Crystal & Symmetry & System & Functional & Remark & Average volume per atom [A^3/atom] & lab value \\
\hline
Hf$_{3}$S$_{2}$Se$_{2}$Te$_{2}$ & P3m1, trigonal & - & vdW-DF & - & 28.7 & - \\
ordered VTa$_{0.5}$Nb$_{0.5}$O$_{4}$ & Cmm2, orthorhombic & no spin & r²SCAN & - & 10.7 & - \\
FeLuGe$_{2}$ & Cmcm, orthorhombic & -4.5% biaxial strain in the (001) plane & r²SCAN & - & 16.7 & - \\
C6H15N3O7 & P21 & - & rVV10 & - & 8.5 & volume = 8.83 Å³/atom (293 K, diffraction) \\
HfNi2Al5 & I4/mmm & -1.5% biaxial strain in the (001) plane & optB88-vdW & - & 14.5 & - \\
Au$_{2}$N$_{4}$TeSe & P$\bar{1}$ & P-1 order with 100% unlike pairs & rev-vdW-DF2 & - & 25.7 & - \\
Na2AgTl3S6 & C2/m & +1.5% biaxial strain in the (001) plane & HSE & - & 22.1 & - \\
CdLuCsTe$_{3}$ & Cmcm, orthorhombic & - & GGA-PBEsol & - & 35.6 & volume = 36.40 Å³/atom (293 K, diffraction) \\
BaGdS2 & R-3m & -1.2% biaxial strain in the (0001) plane & GGA-PBEsol & - & 25.1 & - \\
D022 vanadium trialuminide & - & - & GGA-PBEsol & - & 14.4 & - \\
NiV & P4/mmm, tetragonal & - & r²SCAN & - & 11.6 & - \\
OsRbCsO$_{4}$ & I$\bar{4}$, tetragonal & - & GGA-PBEsol & - & 26.3 & - \\
Ag4TeS5 & I4/m & at 7.5 GPa & r²SCAN & - & 17.9 & - \\
ZnRu$_{5}$Hf$_{4}$ & P4/mmm, tetragonal & at 15 GPa & HSE & - & 15.2 & - \\
Ba3LaAg4 & P4/mmm & - & GGA-PBEsol & - & 30.5 & - \\
WLa$_{4}$Se$_{2}$S & Fmmm, orthorhombic & - & r²SCAN & - & 28.1 & - \\
NiFe$_{5}$Mn$_{2}$ & P4mm, tetragonal & - & MEAM (force field) & - & 11.8 & - \\
Hf$_{4}$N & Cmce, orthorhombic & at 10 GPa & GGA-PBEsol & - & 16.8 & - \\
VFeRhPt & Pmmm & at 6 GPa & GGA-PBEsol & doubtful & 12.8 & - \\
La2NiGa10 & I4/mmm & - & GGA-PBE & - & 19.5 & - \\
PO$_{2}$ & P2$_{1}$/c, monoclinic & - & r2SCAN+D3(BJ) & - & 12.3 & - \\
Sc$_{3}$Se$_{2}$S$_{2}$ & C2/m, monoclinic & -1% uniaxial strain along [010] & PET-OMat-S (machine-learned potential) & - & 22.3 & - \\
Ag$_{6}$CaGe$_{2}$ & P4/mmm, tetragonal & +1% biaxial strain in the (001) plane & HSE12s & - & 19.8 & - \\
Cu$_{6}$Ta$_{7}$ & R$\bar{3}$m, rhombohedral & - & r²SCAN & - & 14.9 & - \\